Simulation summary

SrCo2As2 [I4/mmm] was studied in AM05, where its volume equals 18 Å³/atom. PtPdCo2Si2Ge2 [Pm] was studied in MACE-MPA-0 (machine-learned potential), where its volume equals 14 Å³/atom. Experiment gives PdTiGe (P-62m) a volume of 15.52 Å³/atom (293 K, diffraction). Within PET-OMat-S (machine-learned potential), PdTiGe [P6̄2m] is found to have a volume of 16 Å³/atom. Within PBEsol, InAlN2 [Pmc21] is found to have a volume of 13 Å³/atom. Within PBE, CuAl3 [Pm-3m] is found to have a volume of 15 Å³/atom. Ba2TiSnO6 [Fm-3m] was studied in SevenNet-l3i5 (machine-learned potential), where its volume equals 14 Å³/atom. Within PBEsol, PtPdZn2 [Cmcm] is found to have a volume of 14 Å³/atom. Within PBEsol, Ba₂SbTaO₆ [P4/mmm] is found to have a volume of 15 Å³/atom. RuSeTe [Pmn21] was studied in PET-OMAD-S (machine-learned potential), where its volume equals 20 Å³/atom. Within rev-vdW-DF2, AlBN₂ [P4̄m2] is found to have a volume of 8 Å³/atom. Within PET-OMAD-S (machine-learned potential), Si₃Ge₂Sn [P3m1] is found to have a volume of 23 Å³/atom. Cu₃Ag₂Ni [C2/m] was studied in EAM (force field), where its volume equals 14 Å³/atom. In the lab, GaSe (P63mc) shows a volume of 24.41 Å³/atom (diffraction). Within SevenNet-l3i5+D3(BJ) (machine-learned potential), 4H-GaSe is found to have a volume of 25 Å³/atom. Within PBE, B₂NAs [C2/m] is found to have a volume of 11 Å³/atom. Within PBE+D3, CsRb6Na5O12 [Pmm2] is found to have a volume of 19 Å³/atom. When C (Fd-3m) is measured, the volume is 5.67 Å³/atom (293 K, diffraction). Within r²SCAN, cubic diamond (C) is found to have a volume of 6 Å³/atom. Within PET-MAD-S 1.6 (machine-learned potential), Ga₂NAs [Cm] is found to have a volume of 17 Å³/atom. Within rev-vdW-DF2, In2Al3Sb5 [Imm2] is found to have a volume of 33 Å³/atom. Bi₃Sb₃Se₄Te₅ [Cm] was studied in MACE-MPA-0+D3(BJ) (machine-learned potential), where its volume equals 31 Å³/atom. As measured, NbLiO3 (R3c) has a volume of 10.62 Å³/atom (300 K, diffraction). Within PBE, ferroelectric NbLiO₃ is found to have a volume of 11 Å³/atom. SnPb2Si [P3m1] was studied in WC, where its volume equals 34 Å³/atom. InBP2 [R3m] was studied in WC, where its volume equals 18 Å³/atom. Experimentally, Sb2OS2 (P-1) has a volume of 21.36 Å³/atom (diffraction). Within rev-vdW-DF2, Sb2OS2 [C2/m] is found to have a volume of 22 Å³/atom. Within Stillinger-Weber (force field), ordered Hg₀.₅Cd₀.₅S [P6₃mc] is found to have a volume of 25 Å³/atom.